Q: What does DFT (LDA) give for SnHf2SiO8 (C2/m)?
A: The lowest ω_opt(Γ) (< 0 if imaginary) is 67.20 cm^-1.

Task: estimate the r2SCAN+rVV10 result for monoclinic Sn2PtS6 (C2/m).
Answer: average electron effective mass 0.46 mₑ

Task: estimate the GFN1-xTB (tight binding) result for monoclinic InAl3GaPAs4 (Cm).
Answer: atomic volume 22.7 A^3/atom

Q: What does mBEEF give for hexagonal ZrNbAl4 (P6/mmm)?
A: The average DOS within approximately ±0.4 eV of the Fermi level is 0.707 states/eV per atom.

Q: What does MACE-MPA-0 (machine-learned potential) give for KNa2PO3S (Cm)?
A: The E_form is -1.98 eV atom⁻¹.

Task: estimate the DFT (PBEsol) result for Li6PO5F (F-43m).
Answer: E_form -2.29 eV atom⁻¹

Q: What does PET-MAD-S 1.6 (machine-learned potential) give for rhombohedral In2Ga3P4Sb (R3m)?
A: The VRH shear modulus G is 35.16 GPa, the VRH Young's modulus is 89.35 GPa, the C11 is 115.0 GPa, the C12 is 40.95 GPa, the C13 is 34.98 GPa and the C33 is 133.2 GPa.

In experiments on unstrained YRuO3 (Pnma), the ordered moment is 0.33 μB (for Ru, 1.7 K, neutron powder diffraction).
Task: estimate the AM05 result for orthorhombic YRuO3 (Pnma) (+2.4% (010) biaxial strain).
Answer: average DOS within approximately ±0.4 eV of the Fermi level 0.617 states/eV per atom, spin polarization near the Fermi level -25.21 % and largest local spin magnetic moment μ_spin 0.598 μ_B

Q: What does hybrid DFT (HSE06) give for tetragonal NaLaGeO4 (P4/nmm) (same cell size and shape as NaLaHfO4)?
A: The theoretical lowest direct bandgap is 2.527 eV.

Task: estimate the DD-PBE0 result for rhombohedral Pb4SnSe5 (R-3m).
Answer: theoretical bandgap energy 0.31 eV

Q: What does LDA (VWN) give for monoclinic YGe (P21/m)?
A: The average DOS within approximately ±0.4 eV of the Fermi level is 0.536 states/eV per atom.

Task: estimate the PBEsol+DMFT result for α-iron(III) fluoride (remark: not the ground state).
Answer: maximum dynamically screened moment of a d shell in the paramagnetic state 4.799 μ_B and largest unscreened (instantaneous) d-shell local moment 4.818 μ_B